First-principles data

[r2SCAN+U] monoclinic Li₄FeSbO₆ (1 3 1) (C2): surface energy = 0.9 J/m2
[r2SCAN meta-GGA] NbVP (Pnma), (112) surface: surface energy = 2.1 J/m2
[r2SCAN+rVV10] orthorhombic KBa₂O (Cmme): formation energy = -1.4 eV/atom
[Boltzmann equation in r2SCAN+rVV10] AgMgInS3 (Cm): share of the lattice thermal conductivity that is tunnelling between modes at 300 K by the Boltzmann equation in r2SCAN = 6.15 %, ratio of the best direction's lattice thermal conductivity to the worst's at 300 K by the Boltzmann equation in r2SCAN = 2.11, lattice thermal conductivity in its worst direction at 300 K by the Boltzmann equation in r2SCAN = 1.15 W/(m K), mean width of the phonons, as a share of their frequency, at 300 K by the Boltzmann equation in r2SCAN = 3.57 %, mean lattice thermal conductivity at 300 K by the Boltzmann equation in r2SCAN = 1.67 W/(m K), mean lattice thermal conductivity in r2SCAN with dispersion forces at 300 K in grains of 20 nm = 0.864 W/(m K)
[DD-RSH-CAM with spin-orbit coupling] CuBSeS (I212121): computed band gap = 2.8 eV
[HSE06 hybrid DFT] YAlSe3 (Pnma): computed band gap = 1.3 eV
[r2SCAN meta-GGA] orthorhombic Ca₂BiF (Cmcm): volume = 25 Å³/atom
[r2SCAN meta-GGA] tetragonal Hf₂Ge (I4/mcm): plasma energy in r2SCAN = 3.82 eV, resistivity at 300 K of a square wire 8 nm wide in r2SCAN = 20.2 μΩ cm, phonon-limited resistivity at 77 K by Ziman's formula in r2SCAN = 3.94 μΩ cm, Drude lifetime of the electrons at 300 K in r2SCAN = 14.6 fs, rise of the phonon-limited resistivity with temperature at 300 K in r2SCAN = 0.355 % per K, ratio of the highest to the lowest resistivity by direction in r2SCAN = 2.61
[r2SCAN meta-GGA] rhombohedral Sr₆YAl(BO₃)₆ (022̄1) (R3̄): surface energy = 1.0 J/m2
[r2SCAN+U] monoclinic RaCuCdF₇ (P2₁/c) (remark: the magnetic order is undecided): net magnetic moment = 0.2 μB/atom
[HSE06 hybrid DFT] Sr₂ZnGe₂O₇ melilite: computed band gap = 5.0 eV; vs measured: band gap = 4.31 eV (powder, 295 K, diffuse reflectance)
[r2SCAN meta-GGA] brannerite-type CuV2O6 (C2/m): density = 4.38 g/cm³, energy above competing phases = 8 meV/atom, cohesive energy = 5.48 eV/atom
[Boltzmann equation in PET-MAD, on a structure that the potential relaxed and DFT didn't] rhombohedral LaAlO₃, temperature: 300: share of the lattice thermal conductivity that is tunnelling between modes at 300 K by the Boltzmann equation in a learned potential = 6.88 %, share of the heat-carrying phonons' scattering that is by four-phonon collisions at 300 K by the Boltzmann equation in a learned potential = 7.4 %, free path beyond which half of the heat is carried at 300 K by the Boltzmann equation in a learned potential = 5.4 nm, lattice thermal conductivity along a at 300 K by the Boltzmann equation in a learned potential = 11.65 W/(m K), lattice thermal conductivity along b at 300 K by the Boltzmann equation in a learned potential = 11.65 W/(m K), lattice thermal conductivity along c at 300 K by the Boltzmann equation in a learned potential = 13.12 W/(m K); vs measured: thermal conductivity = 0.32 W/(cm K) (single crystal, substrate at superconducting YBCO bolometer operating temperature), thermal conductivity = 11.5 W/(m K) (295 K, dc heated bar)
[r2SCAN+U] Li2FeScSi4O12 (C2): largest atomic moment = 3.99 μB, magnetisation = 0.00 T, lead of parallel spins over the best other order = -4 meV per magnetic atom
[r2SCAN meta-GGA] cubic Mo₆ZnSi (Pm3̄): density = 9.42 g/cm³, energy above competing phases = 3 meV/atom, cohesive energy = 5.16 eV/atom, states at Fermi level = 0.40 per eV per atom
[r2SCAN with the coupling to phonons] orthorhombic Zr₄BN₂ (Cmcm): Sommerfeld coefficient γ in r2SCAN, with any correction for spin-orbit coupling = 6.29 mJ/(mol K²)
[r2SCAN meta-GGA] Cu2InGaS4 (I-4): computed band gap = 0.8 eV
[HSE06+D3] rhombohedral CuSbS₃ (R3̄), temperature: 300: lattice thermal conductivity along c at 300 K by the Boltzmann equation in HSE06 = 2.40 W/(m K)
[r2SCAN, with a core hole] cubic CrAl₇ (Fm3̄m): mean Al 2p3/2 binding energy with a core hole = 72.48 eV, range of the Al 2p3/2 binding energies over the sites = 0.08 eV
[r2SCAN meta-GGA] hexagonal MgZr₅In₃ (0001) (P6₃/mcm): work function = 3.4 eV
[Boltzmann equation in PET-MAD, on a structure that the potential relaxed and DFT didn't, with La's mass set to 175] La2Sn2O7 (Fd-3m), temperature: 300, grain: 20, mass of: La, mass: 175.0: mean lattice thermal conductivity at 300 K by the Boltzmann equation in a learned potential, with one element's mass changed = 5.56 W/(m K), lattice thermal conductivity in its best direction at 300 K by the Boltzmann equation in a learned potential, with one element's mass changed = 5.56 W/(m K), lattice thermal conductivity in its worst direction at 300 K by the Boltzmann equation in a learned potential, with one element's mass changed = 5.56 W/(m K), ratio of the best direction's lattice thermal conductivity to the worst's at 300 K by the Boltzmann equation in a learned potential, with one element's mass changed = 1.00, mean lattice thermal conductivity with one isotope of each element at 300 K by the Boltzmann equation in a learned potential, with one element's mass changed = 5.58 W/(m K), mean width of the phonons, as a share of their frequency, at 300 K by the Boltzmann equation in a learned potential, with one element's mass changed = 2.01 %
[r2SCAN meta-GGA] Bi3AsSe3 (P21/m): volume = 31 Å³/atom
[phonons at Γ and the response to a field (r2SCAN+rVV10)] tetragonal Zn₅In₂Te₈ (I4̄m2): static permittivity, as AMSET was given it = 11.7, polar phonon's effective energy = 19 meV
[r2SCAN meta-GGA] white tin (Sn): bulk modulus = 54 GPa; vs measured: bulk modulus = 58.2 GPa (cast)